First-principles data

NiCo$_2$RuSi$_8$ (space group R3m) | PBEsol (remark: doubtful: it includes the strain energy of another functional's geometry) | ΔE$_f$ -0.47 eV atom⁻¹
Al$_2$InP$_3$ (space group P3m1) | PBE+D3(BJ) | computed band gap 1.30 eV
AlInN$_2$ (space group P3m1) | r²SCAN | hole effective mass (harmonic mean over directions) 0.493 m₀ | shear modulus (VRH average) 81.89 GPa | Young's modulus (Voigt–Reuss–Hill average) 211.5 GPa | elastic stiffness constant C$_{11}$ 278.2 GPa | elastic stiffness constant C$_{12}$ 111.5 GPa
rock-salt GeSe (space group Fm-3m) | PBEsol | volume 22.3 Å^3/atom [lab value: GeSe (Pnma): volume 22.57 Å³/atom (diffraction)]